Computed values

compound & symmetry & functional & result & expt. \\
\hline
SrTiO3 & R-3 & HSE03 & computed direct gap E$_{g}$,dir 5.146 eV & SrTiO3 (cubic perovskite, Pm-3m): smallest direct gap 3.77 eV (single crystal, 300 K, spectroscopic ellipsometry) \\
Al$_{2}$S$_{2}$Te & Cc & r²SCAN & density ρ 3.300 g/cm^3; ⟨d$_{NN}$⟩ 2.352 Å; lattice parameter a 6.826 Å; cell length b 11.83 Å; cell length c 6.497 Å; lattice angle β of the conventional cell 109.5 degrees & - \\